Formula & Symmetry & System & lab value & Functional & Result \\
\hline
rhombohedral S1 Se3 Sn5 Te1 & R3m, rhombohedral & [0001] axis strained uniaxially by +0.75% & - & HISS & V/N 28.5 A^3/atom \\
tetragonal La1 Zn4 & I4/mmm, tetragonal & - & La1 Zn4 (Cmcm): formation enthalpy = -162 kJ/mol (give or take 0.031, at 298 K, by solution calorimetry in tin) & r²SCAN & E$_{f}$ -0.29 eV atom⁻¹ \\
Ni4Zn3Al & I4/mmm & at 2.5 GPa & - & r²SCAN & theoretical electronic band gap 0.00 eV \\
cubic Al1 Hf1 Ir1 Sr1 & F-43m, cubic & - & - & SCAN & orientationally averaged effective hole mass (harmonic average) 0.328 mₑ \\
hexagonal Fe3 Ge2 Pb1 & P-6m2, hexagonal & - & - & PBEsol & mean density of states in a window of roughly ±0.2 eV centred on E$_{F}$ 0.859 states/eV per atom; spin polarization near E$_{F}$ -35.34 %; arithmetic mean of the Voigt and Reuss shear moduli 51.39 GPa; VRH-averaged elastic modulus E 136.9 GPa; C$_{11}$ 241.4 GPa; C$_{12}$ 121.7 GPa \\
Sc2NiP & Amm2 & - & - & r2SCAN+rVV10 & E$_{f}$ -1.12 eV atom⁻¹ \\
TiAlO3 & R-3 & +1% biaxial strain in the (0001) plane, other dimensions held & - & r2SCAN+D3(BJ)-ATM & theoretical electronic band gap 0.00 eV \\
tetragonal Al1 Cu1 Pt2 & P4mm, tetragonal & - & - & PBEsol & mean density of states in a window of roughly ±0.2 eV centred on E$_{F}$ 0.355 states/eV per atom; mean Fermi speed 5.215 10⁵ m/s; Drude ħω_p (rms average over x, y and z) 4.833 eV; Drude ħω_p (ab-plane component) 5.515 eV; Drude plasma energy ħω_p along the c axis 3.042 eV; directionally averaged resistivity–mean free path product 13.20 10⁻¹⁶ Ω m² \\